DFT results

rhombohedral Na2Li2SrP2 [No. 166] was studied in DFT (LDA), where its cell volume per atom equals 19.7 Å^3/atom.
tetragonal HfTiCu [No. 129] (-0.75% isotropic strain within the (110) plane) was studied in PET-MAD-S 1.6 (machine-learned potential), where its cell volume per atom equals 16.6 Å^3/atom.
As measured, C16H6F4N2O2 (P21/c) at ambient pressure has a volume of 10.29 Å³/atom (100 K, diffraction). Within optPBE-vdW, monoclinic C16H6F4N2O2 [No. 14] (under 4 GPa) is found to have a cell volume per atom of 8.9 Å^3/atom.
Ag2Si3 [P63/mmc] was studied in PET-OMAD-S (machine-learned potential), where its cell volume per atom equals 17.8 Å^3/atom.
Within DFT-PBEsol, tetragonal SrZnBiF [No. 129] (+0.5% isotropic strain within the (001) plane) is found to have a cell volume per atom of 22.3 Å^3/atom.
As measured, unstrained NbPt3 (P21/m) has a volume of 15.35 Å³/atom (diffraction). NbPt3 [Pm-3m] (-1.5% uniaxial strain along [001]) was studied in r2SCAN+SOC, where its cell volume per atom equals 15.6 Å^3/atom.
Within PET-OMat-S (machine-learned potential), CrFe5Pd2 [I4/mmm] is found to have a cell volume per atom of 12.7 Å^3/atom.
Within DFT (r2SCAN), MgAu5Ag2 [I4/mmm] is found to have a cell volume per atom of 17.3 Å^3/atom.
As measured, Mg3P2O8 (P21/c) has a volume of 12.18 Å³/atom (diffraction). orthorhombic Mg3P2O8 [No. 64] was studied in DFT (r2SCAN), where its cell volume per atom equals 9.8 Å^3/atom.
Within DFT (LDA), Zr2CuAs2 [P63/mmc] is found to have a cell volume per atom of 17.2 Å^3/atom.
Within PET-MAD-S 1.6 (machine-learned potential), tetragonal W4Mo3 [No. 139] ([110] axis strained uniaxially by -1%) is found to have a cell volume per atom of 15.8 Å^3/atom.
Within DFT-PBEsol, Cs2PdO2 [Immm] is found to have a cell volume per atom of 19.6 Å^3/atom.
tetragonal MoMnPt4Al2 [No. 99] was studied in DFT-PBEsol, where its cell volume per atom equals 14.5 Å^3/atom.
Within hybrid DFT (HSE06), tetragonal LiCd2InSe4 [No. 121] (-1.5% isotropic strain within the (001) plane) is found to have a cell volume per atom of 27.4 Å^3/atom.
monoclinic PbSi3C2Ge2 [No. 8] (under 1.5 GPa) was studied in GFN1-xTB (tight binding), where its cell volume per atom equals 18.2 Å^3/atom.
K2TaNbO6 [Cm] (+1% uniaxial strain along [001]) was studied in PET-OMAD-S (machine-learned potential), where its cell volume per atom equals 12.8 Å^3/atom.
Within r2SCAN+D3(BJ), monoclinic C2Cl3N [No. 14] (under 1.5 GPa) is found to have a cell volume per atom of 18.5 Å^3/atom.
Within hybrid DFT (HSE06), Fe6InSb [P4/mmm] (remark: doubtful) is found to have a cell volume per atom of 14.6 Å^3/atom.
monoclinic Bi3SbSe2Te4 [No. 6] (-2% isotropic strain within the (010) plane) was studied in r2SCAN+D3(BJ), where its cell volume per atom equals 31.5 Å^3/atom.
Within DFT-PBEsol, hexagonal Hf3Zr3CoBi2 [No. 189] is found to have a cell volume per atom of 21.1 Å^3/atom.
hexagonal Zr2SnP [No. 194] was studied in DFT-PBEsol, where its cell volume per atom equals 20.6 Å^3/atom.
In experiments on unstrained Cr2N (P-31m), the volume is 9.97 Å³/atom (diffraction). hexagonal dichromium nitride ([1-100] axis strained uniaxially by +3%) was studied in r2SCAN-L, where its cell volume per atom equals 9.7 Å^3/atom.
Within DFT-PBEsol, NpNi2Ge2 [I4/mmm] (remark: not the ground state; doubtful) is found to have a cell volume per atom of 15.6 Å^3/atom.
Within DFT-PBEsol, monoclinic HgMnSSe [No. 8] is found to have a cell volume per atom of 24.8 Å^3/atom.
As measured, unstrained ZnGeN2 (Pna21) has a volume of 11.40 Å³/atom (diffraction). Within PET-MAD-S 1.6 (machine-learned potential), orthorhombic zinc germanium nitride ([001] axis strained uniaxially by +1%) is found to have a cell volume per atom of 11.4 Å^3/atom.
rhombohedral Co4Pd3 [No. 166] was studied in SevenNet-l3i5 (machine-learned potential), where its cell volume per atom equals 13.0 Å^3/atom.
In the lab, CBr2Se4 (Pna21) at ambient pressure shows a volume of 26.82 Å³/atom (diffraction). Within rVV10, CBr2Se4 [Pna21] (at 0.5 GPa) is found to have a cell volume per atom of 26.2 Å^3/atom.
Ta5C3P2 [R-3m] was studied in DFT-PBEsol, where its cell volume per atom equals 12.7 Å^3/atom.
tetragonal K2TeBrCl5 [No. 107] ([100] axis strained uniaxially by +2.4%) was studied in PET-OMat-S (machine-learned potential), where its cell volume per atom equals 33.3 Å^3/atom.
tetragonal Zr2HgAl [No. 123] was studied in DFT (r2SCAN), where its cell volume per atom equals 20.1 Å^3/atom.
FeCoPtPd [Pmmm] was studied in PET-OMat-S (machine-learned potential), where its cell volume per atom equals 13.6 Å^3/atom.
CaPt3B [P4mm] was studied in DFT (r2SCAN), where its cell volume per atom equals 15.7 Å^3/atom.